| crystal | space group | case | theory | remark | result | lab value |
|---|---|---|---|---|---|---|
| Co3NbGe2 | P6_3/mmc, No. 194 | - | MS2 | doubtful: it includes the strain energy of another functional's geometry | formation energy -0.4 eV per atom | - |
| KAuCdTe2 | P2/c | - | PBEsol | without LO-TO splitting | highest zone-center phonon frequency 199 cm⁻¹ | - |
| Fe4NbV | F-43m, No. 216 | keeping the VReFe4 lattice | rMS-RPBEl | doubtful | net magnetic moment 0.7 μB per atom | - |
| In2MgN | P6_3/mmc, No. 194 | - | r²SCAN | - | formation energy 0.1 eV per atom | - |
| MoNi2S2Se4 | P3m1, No. 156 | keeping the V2MoS2Se4 lattice | HSE06 | - | computed band gap 0.0 eV | - |
| SrTiO3 | I4/m | +2% biaxial strain in the (001) plane | PBEsol | - | volume 14 Å³ per atom | unstrained SrTiO3 (Pm-3m): volume 11.91 Å³/atom (diffraction) |
| InAu3Sb2 | Cmcm, No. 63 | +2% [100] uniaxial strain | WC | - | density of states within about 0.4 eV of the Fermi level 0.376 states/eV per atom | - |
| Ir6CrW | P4/mmm, No. 123 | - | PBEsol+DMFT | - | largest lasting moment of a d shell in the paramagnet 2.070 μB; largest instantaneous moment of a d shell 2.778 μB | - |
| SnGe3O8 | C2/m, No. 12 | +2% [100] uniaxial strain | rigid-ion Morse (force field) | - | energy relative to the unstrained cell 3.541 meV/atom; uniaxial stress, positive in tension 5.691 GPa | - |
| 4Hb-tantalum disulfide | - | +1.5% (0001) biaxial strain | r2SCAN+D3(BJ) | - | volume 20 Å³ per atom | unstrained TaS2 (Fmm2): volume 35.06 Å³/atom (diffraction) |
| Hg5MgS6 | R32, No. 155 | - | TASK | - | mean electron effective mass 0.13 electron masses | - |
| Cr2MoC | Cmcm, No. 63 | -1.5% [100] uniaxial strain | PBEsol | - | volume 10 Å³ per atom | - |
| CSi3 | Pmmn, No. 59 | - | PET-OMAD-S (machine-learned potential) | - | volume 15 Å³ per atom | - |
| CdAg2SiSSe3 | Cm, No. 8 | - | MACE-MPA-0 (machine-learned potential) | without LO-TO splitting | highest zone-center phonon frequency 428 cm⁻¹ | - |
| CrZr2Hf2N5 | Immm, No. 71 | spins antiparallel between neighbouring (001) planes | HISS | - | net magnetic moment 0.0 μB per atom | - |
| BaYAs | I4/mmm | - | r²SCAN | - | density of states within about 0.2 eV of the Fermi level 1.164 states/eV per atom | - |
| Zn3BeSSe3 | Cm, No. 8 | - | HSE06 | - | computed smallest direct gap 2.971 eV | - |
| Au2GeSe3 | Cmc2_1, No. 36 | +1.5% (100) biaxial strain | HSE06+D3(BJ) | - | computed smallest direct gap 1.903 eV | - |
| Ge2Bi2Se5 | Cm | - | PBEsol | doubtful: the gap is so narrow that the bands may be inverted | hole mass (harmonic mean over directions) 0.216 m_e | - |
| AlAg2NaCl6 | R3, No. 146 | - | HSE06 | - | computed smallest direct gap 4.423 eV | - |
| SiGe | P-6m2, No. 187 | -0.75% (10-10) biaxial strain | HSE06 | without LO-TO splitting | highest zone-center phonon frequency 483 cm⁻¹ | Si0.5Ge0.5 (diamond-type random alloy, Fd-3m): highest zone-centre phonon 490 cm⁻¹ (film, 300 K, Raman scattering) |
| CrSeBr | C2/m | - | r2SCAN+rVV10 | - | density 5.002 g/cm³; mean distance to the nearest neighbour 2.520 Å; lattice constant a 13.64 Å; lattice constant b 3.611 Å; lattice constant c 6.388 Å; β of the conventional cell 117.2 ° | - |
| Hf2ScN3 | P-3m1, No. 164 | - | r2SCAN+SOC | - | formation energy -2.0 eV per atom | - |
| Ni2WSi3 | Pmc2_1, No. 26 | - | r²SCAN | - | density of states within about 0.4 eV of the Fermi level 0.234 states/eV per atom | - |
| In4Al2P3As3 | P3m1 | - | PBEsol | - | elastic constant C13 37.10 GPa; elastic constant C33 126.3 GPa; elastic constant C44 28.13 GPa; Poisson's ratio (Hill average) 0.289; Vickers hardness (empirical estimate) 4.920 GPa; longitudinal speed of sound in a polycrystal 4.878 km/s | - |
| BiNi4Hf4Sb3 | Fmm2, No. 42 | - | PBEsol+DMFT | - | largest lasting moment of a d shell in the paramagnet 0.049 μB; largest instantaneous moment of a d shell 1.038 μB; mass enhancement of the quasiparticles 1.066 | - |
| WMoB | P4/mbm, No. 127 | - | PBEsol | - | density of states within about 0.4 eV of the Fermi level 0.584 states/eV per atom; shear modulus (Hill average) 162.1 GPa; Young's modulus (Hill average) 417.7 GPa; elastic constant C11 551.6 GPa; elastic constant C12 197.2 GPa; elastic constant C13 239.9 GPa | - |
| epsilon1-copper germanide | - | +2% [100] uniaxial strain | PBEsol | - | volume 12 Å³ per atom | - |
| WMg3N4 | I-42m, No. 121 | - | MACE-MPA-0 (machine-learned potential) | - | volume 13 Å³ per atom | - |
| NbRb2Br6 | C2/m, No. 12 | - | PBEsol | - | computed band gap 0.0 eV | - |
| InGaZnO4 | R3m | -1.5% biaxial strain in the (11-20) plane | BLYP | - | volume 12 Å³ per atom | - |
| C6H8B2O4 | P-1, No. 2 | +1.2% (010) biaxial strain | HSE06+D3 | - | lattice constant a 4.976 Å; lattice constant b 5.197 Å; lattice constant c 7.348 Å; density 1.523 g/cm³; mean distance to the nearest neighbour 1.102 Å; shortest distance from B to its first shell of neighbours 1.364 Å | C6H8B2O4 (P-1): a = 4.989, b = 5.305, c = 7.368 Å (293 K, X-ray diffraction, on the paper's own axes) |